DFT results

PET-MAD-S 1.6 (machine-learned potential) gives Na2CuBiF6 (P4/mmm) a lowest optical phonon frequency at Γ (imaginary shown as negative) of -106.6 cm-1.

GGA-PBEsol predicts that Ti$_3$NbO$_8$ (C2/m, no. 12) has a mass density of 4.709 g/cc, a mean nearest-neighbor separation of 1.967 Å, a cell length a of 9.312 Å, a lattice parameter b of 5.929 Å, a cell length c of 4.656 Å and a conventional unit cell angle β of 90.43 deg.

PET-OMAD-S+D3(BJ) (machine-learned potential) gives AlGaNP (P3m1, no. 156) a formation energy from the elements of -0.55 eV per atom.

DFT-LDA predicts that wurtzite BeS has a calculated smallest direct gap of 5.103 eV.

GGA-PBE predicts that Hf2CoNi2Si4 (Imm2) has a cell length a of 3.867 Å, a lattice parameter b of 6.504 Å, a cell length c of 11.15 Å, a mass density of 7.649 g/cc, a mean nearest-neighbor separation of 2.404 Å and a minimum first-shell distance around Co of 2.311 Å.

GGA-PBEsol gives V$_3$Ta$_2$CN$_4$ (P3m1, no. 156) a DOS near E$_F$ (about ±0.2 eV) of 0.370 states/eV per atom.

optB88-vdW gives wurtzite MgS (P63mc) a mean atomic volume of 23.4 Å³ per atom. Experiment gives MgS (Fm-3m) a volume of 17.61 Å³/atom (diffraction).

SevenNet-l3i5 (machine-learned potential) gives CaLaRu2O6 (Fm-3m) a lowest optical phonon frequency at Γ (imaginary shown as negative) of -270.6 cm-1.

DFT-LDA predicts that ordered K$_{0.5}$Rb$_{0.5}$Au (Fm$\bar{3}$m, no. 225) (remark: without LO-TO splitting) has a highest Γ-point phonon frequency of 121 cm-1.

GGA-PBE predicts that ZnCaF$_4$ (I4$_1$/amd, no. 141) has a mass density of 4.060 g/cc, a mean nearest-neighbor separation of 2.263 Å, a cell length a of 5.308 Å, a cell length c of 10.54 Å and an avg. NN distance at the Ca site (8 neighbors) of 2.340 Å.

GGA-PBEsol predicts that MgSr (Pm$\bar{3}$m, no. 221) has a DOS near E$_F$ (about ±0.2 eV) of 0.883 states/eV per atom and a mean Fermi speed of 4.678 10⁵ m/s.

PET-OMAD-S (machine-learned potential) gives hcp Cd (-1.5% isotropic strain within the (0001) plane) a lowest optical phonon frequency at Γ (imaginary shown as negative) of 36.70 cm-1.

PET-OMat-S (machine-learned potential) predicts that Sn$_2$AuNi$_2$Cu (P$\bar{3}$m1, no. 164) has a B$_0$ of 119 GPa.

GGA-PBEsol gives TaHfN$_2$ (Amm2, no. 38) (ε_[001] = +1%, uniaxial) a longest Hf bond length in the first coordination shell of 2.264 Å and an avg. transverse strain ε$_T$ of -0.227 %.

GGA-PBE gives FeY$_2$Si$_3$ (P6$_3$/mmc, no. 194) a maximum local spin moment of 1.540 μB.

rSCAN gives SnGeSi$_2$O$_8$ (Pmmm, no. 47) (ε_[010] = +2.4%, uniaxial) a mean atomic volume of 9.5 Å³ per atom.